Computed values

r²SCAN+rVV10 predicts that NbSiTe [P4/nmm] has an electric field gradient (EFG) V_zz at tellurium nuclei of -4.37 ×10²¹ V/m² and an EFG asymmetry parameter η at the Te site of 0.00.
r2SCAN predicts that Pt2NbTi5 [No. 115] has a N(E_F) of 0.67 per eV per atom.
r2SCAN gives AgMg2Ca3 [No. 65] a spectral reflectance R(λ) at 450 nm of 56 %, a spectral reflectance R(λ) at 550 nm of 54 %, a spectral reflectance R(λ) at 633 nm of 64 % and a spectral reflectance R(λ) at 650 nm of 65 %.
r2SCAN predicts that BiNaS2 [No. 166] has an energy spacing of the two uppermost valence bands of 0.70 eV.
r2SCAN gives IrRhRuTi [No. 47] a nearest-neighbour bond length d(Ru–Ir) of 2.70 Å and a nearest-neighbour bond length d(Ti–Rh) of 2.70 Å.
r²SCAN+U+rVV10 gives AgCu2PuCl8 [P-1] an E_hull of 59 meV atom⁻¹, a calculated density of 4.33 g/cm3 and an E_form (SOC) of -1.239 eV atom⁻¹.
r²SCAN+rVV10 gives HfAc2Rb2S6 [No. 12] an energy spacing of the two uppermost valence bands of 0.01 eV.
r²SCAN+rVV10 gives RbPtH2Cl8 [P-1] an E_coh with spin-orbit coupling of 2.65 eV atom⁻¹.
r²SCAN+U predicts that IrCrF6 [No. 148] has a μ_Cr of 2.43 μB.
r2SCAN predicts that CsC4O2N2H3S [No. 12] has an electric field gradient (EFG) V_zz at cesium nuclei of -5.73 ×10²¹ V/m², an EFG asymmetry parameter η at the Cs site of 0.78, a magnitude of the Cs quadrupole coupling constant of 0.475 MHz, a highest zero-field quadrupole resonance frequency of the Cs nuclei of 0.095 MHz, an electric field gradient (EFG) V_zz at oxygen nuclei of -12.2 ×10²¹ V/m² and an EFG asymmetry parameter η at the O site of 0.91.
r²SCAN+rVV10 gives MnNi2S6 [No. 12] a modulus of rigidity of 23.3 GPa, a Young's modulus of elasticity of 59.1 GPa, a Poisson's ratio of 0.27, a calculated density of 3.82 g/cm3, a modulus of hydrostatic compression of 29.0 GPa and an A^U of 8.3.
HSE06 gives Nb2SiTe4 [No. 14] a calculated band gap of 0.38 eV. Measurements on Nb2SiTe4 (monoclinic layered, P21/c) find a band gap of 0.3 eV (single crystal, 77 K, ARPES).
r²SCAN+U predicts that VMgF6 [No. 2] has an elastic stiffness constant C44 of 47.5 GPa, an elastic stiffness constant C55 of 47.4 GPa, an elastic stiffness constant C66 of 40.0 GPa, an elastic stiffness constant C14 of -20.1 GPa, an elastic stiffness constant C15 of -0.8 GPa and an elastic stiffness constant C16 of -0.8 GPa.
r²SCAN+rVV10 gives ErCl3 [No. 12] a ⟨V_Bader⟩(Er) of 14.1 Å³ and a ⟨V_Bader⟩(Cl) of 33.2 Å³.
r2SCAN predicts that InPd3P [No. 1] has an ε_2^inter(0.5 eV) of 60, an ε_2^inter(0.75 eV) of 48, an ε_2^inter(1 eV) of 42, an ε_2^inter(1.25 eV) of 34, an ε_2^inter(1.5 eV) of 26 and an ε_2^inter(2 eV) of 17.
r2SCAN gives PtSi2 [Cmce] a mean interband ε″ (800–2500 nm) of 28.
r2SCAN predicts that In2Cu3Pt3 [No. 47] has a L* (CIELAB colour) of 81, a color coordinate a* of 0.00, a CIELAB b* of 6 and a C* (CIELAB color) of 6.
r2SCAN gives InS [No. 160] a B/G of 1.49, a speed of sound (longitudinal) of 3.03 km s⁻¹, a transverse wave speed c_T of 1.80 km s⁻¹, a Debye-averaged speed of sound of 2.00 km s⁻¹, a Debye temperature T_D of 206 K and a κ_ph,min of 0.44 W/m-K.
r2SCAN predicts that Nb2Ni9Al [P4/mmm] has a ⟨V_Bader⟩(Nb) of 12.1 Å³, a ⟨V_Bader⟩(Ni) of 12.3 Å³ and a ⟨V_Bader⟩(Al) of 5.6 Å³.
r2SCAN predicts that RuCrAs2 [No. 31] has a Cr 3d PDOS per atom integrated over occupied states of 5.0, an occupied Cr 3d band center relative to the Fermi level of -2.09 eV, a Ru 4d PDOS per atom integrated over occupied states of 7.4, an occupied Ru 4d band center relative to the Fermi level of -2.49 eV, an As 4s PDOS per atom integrated over occupied states of 1.6 and an occupied As 4s band center relative to the Fermi level of -11.66 eV.
r2SCAN predicts that Mg3Pd4Al7 [C2/m] has an average volume per atom of 17.0 Å3/atom.
r2SCAN predicts that Fe9ZrLa2 [No. 166] has a ⟨V_Bader⟩(La) of 20.6 Å³, a ⟨V_Bader⟩(Zr) of 15.5 Å³ and a ⟨V_Bader⟩(Fe) of 14.9 Å³.
r2SCAN predicts that PdSc3 [No. 62] has an absorption cross section per particle volume (C_abs/V) for a small sphere immersed in water, 400 to 700 nm of 21 μm²/μm³ and an absorption cross section per particle volume (C_abs/V) for a small sphere immersed in water, 700 to 1350 nm of 5.2 μm²/μm³.
r²SCAN+rVV10 predicts that C18H32Cl2CoN12O4 [No. 2] has an elastic stiffness constant C11 of 21.3 GPa, an elastic stiffness constant C12 of 9.9 GPa, an elastic stiffness constant C13 of 14.0 GPa, an elastic stiffness constant C22 of 15.6 GPa, an elastic stiffness constant C23 of 13.5 GPa and an elastic stiffness constant C33 of 27.4 GPa.
r2SCAN predicts that Ir4RhCo5 [No. 2] has an elastic stiffness constant C45 of 2.6 GPa, an elastic stiffness constant C46 of 32.5 GPa and an elastic stiffness constant C56 of 21.9 GPa.
r²SCAN+U gives CoS2O8 [No. 1] a Co 3d PDOS per atom integrated over occupied states of 6.8, a normalized first moment of the occupied Co 3d projected density of states about the VBM of -4.90 eV, a S 3p PDOS per atom integrated over occupied states of 1.2, a normalized first moment of the occupied S 3p projected density of states about the VBM of -6.21 eV, an O 2p PDOS per atom integrated over occupied states of 4.8 and a normalized first moment of the occupied O 2p projected density of states about the VBM of -3.17 eV.
r²SCAN+rVV10 predicts that C12H8Cl2FeN4 [P21/c] has an elastic stiffness constant C44 of 8.8 GPa, an elastic stiffness constant C55 of 0.9 GPa, an elastic stiffness constant C66 of 3.3 GPa, an elastic stiffness constant C15 of 0.7 GPa, an elastic stiffness constant C25 of -0.1 GPa and an elastic stiffness constant C35 of 2.7 GPa.
r2SCAN predicts that Sn4Au3IrSr2 [No. 115] has an avg. Bader charge (Sr) of 1.46 e, an avg. Bader charge (Ir) of -1.12 e, an avg. Bader charge (Au) of -1.06 e and an avg. Bader charge (Sn) of 0.34 e.
HSE06 predicts that Zr2ON2 [No. 1] has a calculated smallest direct band-gap energy E_g,dir of 2.89 eV and a bandgap calculated with spin–orbit coupling (SOC) of 2.80 eV.
r²SCAN+U shifted to the HSE06 gap gives NpCr2Ba3O9 [No. 164] a static index of refraction (electronic only) of 2.27, a high-frequency dielectric constant of 5.16, an optical constant n at 589 nm of 2.41, a Δn(λ → ∞) of 0.042, an optical anisotropy Δn (589 nm) of 0.067 and a photon energy hν at the 1 per micron onset of direct absorption of 2.79 eV.
r²SCAN+rVV10 shifted to the HSE06 gap predicts that Sr3GeH2 [No. 63] has a calculated excess of the optical onset over the energy gap of 0.13 eV, a photon energy hν at the 10 per micron onset of direct absorption of 1.51 eV, a direct absorption coefficient at 589 nm of 54 per μm and an ideal PCE at 0.5 μm absorber thickness (direct transitions only) of 22.5 %.
r2SCAN gives NbB5O10 [P21/c] a conduction-band effective mass at 20° from the c axis of 5.6 m_0, a m_e* (20° from a*) of 6.7 m_0 and an electron effective mass along b of 19 m_0.